First-principles data

| compound | symmetry | system | lab value | method | remark | result |
|---|---|---|---|---|---|---|
| FeGeF7 | Pnna, no. 52 | - | - | r²SCAN+U+rVV10 | - | largest atomic moment 4.09 μB; magnetisation 0.00 T; lead of parallel spins over the best other order -47 meV per magnetic atom |
| Nb5Fe3 | C2/m, no. 12 | - | - | DFT-r2SCAN | - | net moment 0.00 μB/atom |
| LiVTe2 | C2/m, no. 12 | - | - | DFT-r2SCAN | - | largest atomic moment 2.14 μB; magnetisation 0.25 T; size of the spin polarisation at Fermi level 82 %; lead of parallel spins over the best other order 8 meV per magnetic atom |
| HgZn2In4Se9 | C2, no. 5 | - | - | r²SCAN+rVV10 | - | net moment 0.00 μB/atom |
| V3(BO3)2 | Pnnm, no. 58 | double counting: following, bands: r2scan, kelvin: 600 | - | r²SCAN+DMFT at 600 K, paramagnetic | - | gap of the paramagnet by DMFT 3.6 eV; paramagnet's largest lasting local moment along one axis by DMFT 2.95 μB; largest instantaneous local moment along one axis by DMFT 3.01 μB |
| NiAg3 | P4/nmm, no. 129 | - | - | DFT-r2SCAN | the magnetic order is undecided | largest atomic moment 0.71 μB; magnetisation 0.11 T; size of the spin polarisation at Fermi level 45 %; lead of parallel spins over the best other order 0.0 meV per magnetic atom |
| CuAu5Se3 | P2_1/m, no. 11 | - | - | r²SCAN+rVV10 | - | net moment 0.00 μB/atom |
| CaSmAlTiO6 | Pc, no. 7 | - | - | B3LYP | - | energy of formation -3.52 eV/atom |
| GdCrO4 zircon | - | - | volume = 13.66 Å³/atom (diffraction) | r²SCAN+U | - | volume 13.6 Å³/atom |
| Na4CdO3(211) slab | P-1, no. 2 | - | - | r²SCAN+rVV10 | - | surface energy 0.57 J/m2 |
| InWO | P-3, no. 147 | - | - | DFT-r2SCAN | - | volume 17.2 Å³/atom |
| CsMn4SbS3 | Cmcm, no. 63 | - | - | DFT-HSE06 | - | largest atomic moment 4.23 μB; magnetisation 0.00 T; lead of parallel spins over the best other order -289 meV per magnetic atom |
| TlOsO3 | R-3, no. 148 | - | - | DFT-r2SCAN | - | volume 17.3 Å³/atom |
| Au2RuO3 | P2_1/c, no. 14 | - | - | DFT-r2SCAN | - | energy of formation -0.59 eV/atom |
| YCrSiO5 | C2/c, no. 15 | - | - | DFT-r2SCAN | - | volume 11.2 Å³/atom |
| ordered Cd0.8Zn0.2S | R3m, no. 160 | - | - | DFT-HSE06 | - | calculated band gap 2.20 eV |
| La3Co8Tl2 | P-3m1 | - | - | DFT-r2SCAN | - | volume 19.4 Å³/atom |
| PtMoO5 | P-1, no. 2 | spin-unpolarized | - | r²SCAN+rVV10 | - | density 7.74 g/cm³; cohesive energy 5.23 eV/atom |
| BiNiO2F | Imma | - | - | r²SCAN+rVV10 | - | largest atomic moment 1.62 μB; magnetisation 0.00 T; lead of parallel spins over the best other order -90 meV per magnetic atom |
| SrCu2PdO4 | Ama2 | - | - | r²SCAN+U | - | density 6.80 g/cm³; energy above competing phases 31 meV/atom |
| Th3Ni3Bi4 | R3m, no. 160 | - | - | DFT-r2SCAN | - | density 10.09 g/cm³; energy above competing phases 248 meV/atom; cohesive energy 4.55 eV/atom; states at Fermi level 0.08 per eV per atom |
| Ba3NiPd5 | Imm2, no. 44 | - | - | DFT-PBEsol | - | energy of formation -0.50 eV/atom |
| β-KSiH3(001) slab | - | - | - | DFT-r2SCAN | - | surface energy 0.20 J/m2 |
| Co5SiP2 | Amm2, no. 38 | - | - | r²SCAN+rVV10 | - | energy of formation -0.29 eV/atom |